Simulation summary

At the AM05 level, KPb2SbF2 (P-6m2) (pressurized to 2 GPa) shows an electronic DOS in a window of about ±0.2 eV centered on the Fermi energy of 0.124 states/eV per atom.
According to PBEsol, YAlSe3 (R3c) (remark: doubtful: it includes the strain energy of another functional's geometry) has an enthalpy of formation of -1.26 eV/atom.
According to Stillinger-Weber (force field), Hg2SeTe (P3m1) (uniaxial strain ∥ [11-20]: +1.2%) has a volume of 31.0 A^3/atom.
At the HSE06 level, 1T-HfS2 (P-3m1) shows a calculated lowest direct bandgap of 2.703 eV.
At the PBE level, RuCo2Cu (Cm) ((100) biaxial strain, ε = -3%) (remark: doubtful) shows a magnetic moment of 0.91 Bohr magnetons per atom.
According to CHGNet 0.3.0 (machine-learned potential), Gd2O2Se (P-3m1) has a volume of 18.5 A^3/atom. When it is measured, the volume is 17.81 Å³/atom (diffraction).
According to PBE, Sr4In2PN (Amm2) (+2% uniaxial strain along [100], other dimensions held) has a strain energy Es of 2.341 meV/atom and a σ_uniaxial (tensile > 0) of 1.211 GPa.
At the SevenNet-l3i5 (machine-learned potential) level, ScYBiAlO6 (R3) shows a B0 of 143 GPa.
At the PBE level, Zr9Fe7Ga14 (Fm-3m) shows a magnetic moment of 0.00 Bohr magnetons per atom.
According to PBE, HfWO4 (Pc) has a volume of 11.1 A^3/atom.
At the PET-MAD-S 1.6 (machine-learned potential) level, AgCuAl2S4 (I-4) shows a frequency of the lowest Γ-point optical mode (negative values denote imaginary frequencies) of 53.28 cm-1.
According to SevenNet-0 (machine-learned potential), ThGeO4 (I4_1/amd) (uniaxial strain ∥ [100]: -2%) has a strain energy Es of 4.196 meV/atom and a σ_uniaxial (tensile > 0) of -4.619 GPa.
According to PBEsol, beta-TeO3 ((0001) biaxial strain, ε = -4.5%) has a lattice parameter along the a axis of 4.742 Å, a unit-cell parameter c of 13.53 Å, a mass density of 6.642 g/cc, an average distance from each atom to its closest neighbor of 1.928 Å, a minimum first-shell coordination distance d_min of Te of 1.928 Å and a d_max from Te to its first coordination shell of 1.928 Å. When unstrained TeO3 (R-3c) is measured, a = 4.908, c = 13.061 Å (diffraction) and the density is 5.07 g/cm³.
At the PBE level, LiFeP2O7 (P21) (-3% uniaxial strain along [001]) (remark: not the ground state; doubtful) shows a harmonic average of the effective mass of holes over crystal directions of 1.676 m0.
At the PBEsol level, Ga2AlN3 (Imm2) (-1% uniaxial strain along [010]) shows a harmonic average of the effective mass of holes over crystal directions of 0.491 m0, a strain energy Es of 0.993 meV/atom and a σ_uniaxial (tensile > 0) of -2.943 GPa.
According to PBEsol, In4PAs2Sb (Cm) ((001) biaxial strain, ε = -0.75%) has a strain energy Es of 1.122 meV/atom and an average in-plane stress (tensile positive) of -0.676 GPa.
At the PBEsol level, Hf3GeO8 (Pmm2) (pressurized to 6 GPa) shows an electron band mass of 0.45 m0.
According to PBEsol, BiGaPSb (Pmm2) (remark: without LO-TO splitting) has a highest-frequency Γ mode without LO–TO splitting of 282 cm-1.
According to PBEsol, rock-salt NbN (pressurized to 1.5 GPa) has a lattice parameter along the a axis of 4.365 Å, a mass density of 8.539 g/cc, an average distance from each atom to its closest neighbor of 2.183 Å, a minimum first-shell coordination distance d_min of N of 2.183 Å, a d_max from N to its first coordination shell of 2.183 Å and a dilatation ΔV/V of -0.441 %. In the lab, NbN (Fm-3m) at ambient pressure shows a = 4.391 Å (experiment quoted from Brauer). In the lab, NbN (cubic, Fm-3m) at ambient pressure shows a density of 8.36 g/cm³ (theoretical density).
According to r²SCAN, Zr6TiGeO16 (C2) has a lattice parameter along the a axis of 11.63 Å, a cell length b of 5.032 Å, a unit-cell parameter c of 10.07 Å, a mass density of 5.780 g/cc, an average distance from each atom to its closest neighbor of 1.962 Å and an interaxial angle β in the conventional cell of 115.8 °.
At the PBEsol level, CaCr4O8 (R-3m) shows a volume of 12.2 A^3/atom.
At the r²SCAN level, Nb4TiCN4 (R3m) (pressurized to 2.5 GPa) shows a dilatation ΔV/V of -0.799 %.
At the PBEsol level, W5Mo (Cmmm) (uniaxial strain ∥ [100]: -2%) shows a calculated VBM–CBM gap of 0.00 eV.
At the PBEsol level, AlBNAs (R3m) shows a mass density of 4.248 g/cc, an average distance from each atom to its closest neighbor of 1.791 Å, a lattice parameter along the a axis of 3.249 Å, a unit-cell parameter c of 16.26 Å and an average distance from the Al site to its 3 nearest neighbors of 1.952 Å.
According to r²SCAN, Au3TaS2Te2 (Cmm2) has an enthalpy of formation of -0.35 eV/atom.
At the LDA level, ZrGe2SiO8 (Cmm2) shows a volume of 9.8 A^3/atom.
According to r²SCAN+rVV10, HfMoN2 (P-3m1) has an average Fermi velocity of 3.781 10⁵ m/s.
According to MACE-MPA-0 (machine-learned potential), HfIn3N4 (Pm-3m) has a B0 of 160 GPa.
At the PBE level, HfSiCSn (P3m1) shows a volume of 19.1 A^3/atom.
At the PBE level, Ti4FeBSi (Cmc21) shows a volume of 13.5 A^3/atom.
According to PBEsol, HgZn3Te4 (Cm) has a volume of 29.3 A^3/atom.
At the PBE level, BaTiO3 (Amm2) (uniaxial strain ∥ [010]: +1%) shows a strain energy Es of 0.526 meV/atom and a σ_uniaxial (tensile > 0) of 1.524 GPa.